We ran HSE06 on CdSn4SeTe4 (space group I4mm) and found that its calculated band gap is 0.00 eV.
We ran LDA on Pb4 Se5 Sn1 (space group I4/mmm) (shear strain of +2.25% between the [100] and [001] directions) and found that its calculated band gap is 0.00 eV.
When O8 Ti3 Zr1 (space group C222) (ε_[001] = +1%, uniaxial) is calculated with PBE, the calculated band gap is 2.20 eV.
We ran rev-vdW-DF2 on C1 Ge2 Si9 (space group P3m1) and found that its calculated band gap is 0.00 eV.
We ran GW (G0W0 from PBE) on Hf2 O8 Si1 Zr1 (space group Pmm2) and found that its calculated band gap is 3.11 eV.
We ran AM05 on Mg1 O4 Zn3 (space group I4̄2m) and found that its calculated band gap is 1.45 eV. When Mg0.25Zn0.75O (alloy, wurtzite, P63mc) is measured, the band gap is 3.8 eV (film, 300 K, optical absorption).
We ran revPBE on KHgSb (space group P63/mmc) and found that its calculated band gap is 0.00 eV. Experimentally, KHgSb (P63/mmc) has a band gap of 0.2 eV (roughly, an indirect gap, at 10 K, by angle-resolved photoemission, on a single crystal).
We ran r2SCAN on an isolated sheet of H2 O2 Zn1 (biaxial in-plane strain ε = +1%) and found that its calculated band gap is 3.02 eV.
We ran LDA (VWN) on Cr2 Fe1 N1 Ru1 (space group P4/mmm) (under 3 GPa) and found that its calculated band gap is 0.00 eV.
We ran PBE on C1 Hf2 N1 (space group R3̄m) ((0001)-plane biaxial strain: -0.5%) and found that its calculated band gap is 0.00 eV.
We ran HSE06@PBE on paraelectric LiNbO₃ (under 20 GPa) and found that its calculated band gap is 4.68 eV. In the lab, LiNbO3 (R3c) at ambient pressure shows an optical gap of 3.8 eV (single crystal, onset of fundamental absorption, approximate).
We ran r2SCAN on Ge1 Si3 (space group P2/m) ((001)-plane biaxial strain: +1.6%) and found that its calculated band gap is 0.45 eV.
When Li2 S1 (space group Fm3̄m) (at the lattice parameters of Li₂Se) is calculated with LDA, the calculated band gap is 3.23 eV.
We ran PBEsol on Al1 B1 N2 (space group R3m) and found that its calculated band gap is 3.01 eV.
When Ruddlesden-Popper Ba₂RuO₄ (ε_[100] = +2%, uniaxial) is calculated with PBE, the calculated band gap is 0.00 eV.
We ran r²SCANh on H2 O3 Te1 (space group P1) and found that its calculated band gap is 4.67 eV.
We ran LDA on LaPd5 (space group P6/mmm) and found that its calculated band gap is 0.00 eV.
We ran HSE06 on Co1 Na2 O4 Sn1 (space group C2/m) and found that its calculated band gap is 2.99 eV.
When Ge2 N4 Si1 (space group Cc) ((001) in-plane biaxial strain of -1.5%, no out-of-plane cell relaxation) is calculated with PBEsol, the calculated band gap is 2.80 eV.
When Cd1 Ge1 S2 (space group I4/mcm) ((001)-plane biaxial strain: +2.4%) is calculated with rev-vdW-DF2, the calculated band gap is 0.00 eV.
We ran LAK on orthorhombic CaTiO₃ ((001) in-plane biaxial strain of +2%, no out-of-plane cell relaxation) and found that its calculated band gap is 2.87 eV. When unstrained CaTiO3 (Pnma) is measured, the band gap is 3.4 eV (single crystal).
We ran r2SCAN on AlTaSe4 (space group I41md) and found that its calculated band gap is 0.00 eV.
When Fe3 O6 Ti1 (space group R3) is calculated with vdW-DF-cx, the calculated band gap is 0.00 eV.
We ran r2SCAN on vacancy-ordered double perovskite Cs₂TeCl₆ and found that its calculated band gap is 2.98 eV. Experiment gives it an optical gap of 2.51 eV (powder, optical absorption edge).